Calculated properties

| compound | space group | case | theory | calculated band gap [eV] | expt. |
|---|---|---|---|---|---|
| B2 Cs1 Nb1 O6 | #31 | - | vdW-DF2 | 3.23 | - |
| sphalerite zinc telluride | - | - | HSE06 | 2.15 | band gap = 2.26 eV |
| Ag2 Cs2 S4 Ti1 | #132 | on the r2SCAN+rVV10 structure | evGW0 | 3.17 | optical gap = 2.44 eV (at an unstated temperature, from optical measurements) |
| niobium(V) bromide (NbBr5) | #2 | on the r2SCAN+rVV10 structure | r2SCANh | 2.36 | NbBr5 (phase not stated): band gap = 2.0 eV |
| C40 chromium disilicide | - | - | HSE06+D3 | 1.38 | band gap = 0.35 eV (C40, thermal gap, resistivity and Hall effect) |
| CsYCdSe3 | Cmcm | on the r2SCAN+rVV10 structure | G0W0 from HSE06 | 3.91 | optical gap = 2.54 eV (for light along the 11.1 Å axis, at an unstated temperature, by optical absorption, on a single crystal) |
| europium hexaboride (EuB6) | #221 | on the r2SCAN structure | LAK | 0.00 | - |
| bismuth selenide iodide (BiSeI) | #62 | on the r2SCAN+rVV10 structure | QSGW | 2.61 | band gap = 1.29 eV (powder, diffuse reflectance) |
| rock-salt LaN | Fm-3m | - | RPBE | 0.12 | - |
| LBO (LBO) | #33 | on the r2SCAN structure | HSE06 | 8.34 | band gap = 7.75 eV (298 K, direct) |
| Bi2 O5 Sr2 | #62 | on the r2SCAN structure | PBE0 | 3.89 | - |
| bismuth copper selenium oxide (BiCuOSe) | #129 | - | optB86b-vdW | 0.31 | band gap = 0.8 eV (ZrCuSiAs type) |